First-principles data

At the PBEsol+DMFT level, RuO2 in C2/m (-0.5% biaxial strain in the (001) plane) shows a maximum long-time d-shell magnetic moment in the paramagnetic phase of 0.662 Bohr magnetons, a maximum equal-time d-shell moment of 1.730 Bohr magnetons and a quasi-particle mass in units of the bare band mass of 1.609.
At the HISS+SOC level, AgTeS2 in Pmn21 (-1% biaxial strain in the (010) plane) shows a calculated bandgap of 0.00 eV.
At the DFT-PBEsol level, Hf2CN in C2/m shows a refractive index at 589 nm of 1.252 and a refractive index at 193 nm of 2.405.
At the r2SCAN+rVV10 level, InSb4Te7 in P-3m1 shows a V/N of 32.3 Å3/atom.
According to MS0, ZnGaAsS in R3m (-0.8% biaxial strain in the (0001) plane) has a calculated minimum direct energy gap of 1.359 eV.
According to HSE06+D3, MgAl2SnO6 in P-3m1 has a calculated bandgap of 1.65 eV.
At the hybrid DFT (HSE06) level, Ag2CdSiSe2Te2 in Fmm2 (-1% biaxial strain in the (001) plane) shows a first-shell Se bond distance (max.) of 2.746 Å and a perpendicular strain ε⊥ along the (001) normal of 1.332 %.
According to rev-vdW-DF2, VOBr2 in Immm (no spin) has a calculated bandgap of 0.00 eV.
At the r2SCAN+D3(BJ) level, C20H13Br2As in P-1 shows a calculated minimum direct energy gap of 3.187 eV.
According to hybrid DFT (HSE06), Al3BNP3 in Cm (+2% biaxial strain in the (010) plane) has a calculated bandgap of 0.68 eV.
According to hybrid DFT (HSE06), CoNiAg6 in Cmmm has a net magnetic moment μ of 0.40 μ_B/atom.
According to hybrid DFT (HSE06), Fe3Au8 in C2/m (on the lattice of Fe3Pd8) has a calculated bandgap of 0.00 eV.
At the hybrid DFT (HSE06) level, MnCo2Al in Fm-3m shows a net magnetic moment μ of 1.82 μ_B/atom. Experiment gives it a saturation moment per atom of 0.99 μB (polycrystal, 5 K, SQUID magnetometry).
At the DFT-PBEsol level, Pb3Zn2Sn3S8 in Cm shows a V/N of 22.7 Å3/atom.
According to r2SCAN+rVV10, W6SeS3 in Amm2 has a formation energy per atom of -0.01 eV atom⁻¹.
According to PET-OMat-S (machine-learned potential), TiNb2Pt4Al in R-3m has a wavenumber of the lowest-lying optical phonon at the Brillouin zone centre (negative if imaginary) of 53.08 cm-1.